NiFeB₂, (010)-oriented film, ~7 Å thick, indexed on the ordered crystal's axes, outermost Fe replaced by Pd by PBE+rVV10L => density of states within about 0.2 eV of the Fermi energy 0.421 states/eV per atom, spin polarization around the Fermi energy 5.87 %, maximum spin magnetic moment on a single atom 0.898 Bohr magnetons
1T-VS₂, nanosheet, number of layers: 2 by rev-vdW-DF2 => work function Φ 5.7 eV
β-Sn3N4 (P63/m) by PBEsol+D3(BJ) (remark: doubtful: the gap is so narrow that the bands may be crossed or inverted) => computed bandgap 0.1 eV; vs experimental value: Sn3N4 (γ, spinel, Fd-3m): band gap = 1.55 eV
Ga₆Te₃Se₂S, nanosheet by r2SCAN meta-GGA (remark: doubtful) => E_vac − E_VBM 5.3 eV
ordered Sn₀.₅Ge₁.₅SiN₄ (Pm), Ga atom occupying a Si lattice site (site 1 of 2), 1-in-4 replacement by DFT (PBEsol) (remark: doubtful: the moment doesn't fit the electron count, so bands are partly filled on this k-mesh) => total spin magnetic moment of the cell 0.669 Bohr magnetons, maximum spin magnetic moment on a single atom 0.191 Bohr magnetons
Ti₄HfTa₃Si₈ (Pmm2) by DFT (PBE) => ΔE_f -0.4 eV per atom
CsRbI2, (11-20) film, about 11 Å thick ({110} on the underlying cubic axes), with K for the outermost Rb by revPBE+D3(BJ) => electron affinity (EA) 1.6 eV
CdI2-type HfS₂, nanosheet, 1-layer by rev-vdW-DF2 => cleaving energy 0.4 J m-2
BaLi₄P₂ (I4₁/amd) by PET-MAD-S 1.6 (machine-learned potential) => polycrystalline shear modulus in the Voigt-Reuss-Hill approximation 12.33 GPa, VRH Young's modulus 32.42 GPa, elastic constant C11 69.41 GPa, elastic constant C12 2.56 GPa, elastic constant C13 12.01 GPa, elastic constant C33 71.94 GPa
SnS₂ (I4₁/amd), As atom occupying a S lattice site, 1-in-16 replacement by r2SCAN meta-GGA (remark: doubtful: the cell isn't fully relaxed) => total spin magnetic moment of the cell 0.999 Bohr magnetons, maximum spin magnetic moment on a single atom 0.283 Bohr magnetons
MnP-type PtGe (Pnma), As substituting for Ge, 1 in 16 by rev-vdW-DF2 => density of states within about 0.4 eV of the Fermi energy 0.294 states/eV per atom
Al₂NiCo (P4/mmm) by DFT (PBEsol) => magnetic moment 0.1 μ_B/atom
Au₃Rb₂KSb₂ (R3̄m), neutral Rb on the K site, 32 atoms per supercell by PBE+D3(BJ) => computed largest gap near E_F 1.162 eV, computed E_LUMO − E_HOMO 1.162 eV
PbSiCS (R3m), nanosheet, number of layers: 2 by revPBE+D3(BJ)+SOC => cleaving energy 0.4 J m-2
(001) AlNi surface (Pmmn), t_film = 5.1 Å by r2SCAN meta-GGA => work function Φ 3.8 eV; vs experimental value: AlNi (CsCl structure (B2), Pm-3m): work function = 4.81 eV ((110) face, photoemission low-energy cutoff)
FeBr₃ (R3̄), neutral Fe monovacancy, (0001)-oriented, in-plane biaxial strain of -2.4%, supercell size 32 atoms by rVV10 (remark: doubtful) => total spin magnetic moment of the cell 2 Bohr magnetons, maximum spin magnetic moment on a single atom 2.561 Bohr magnetons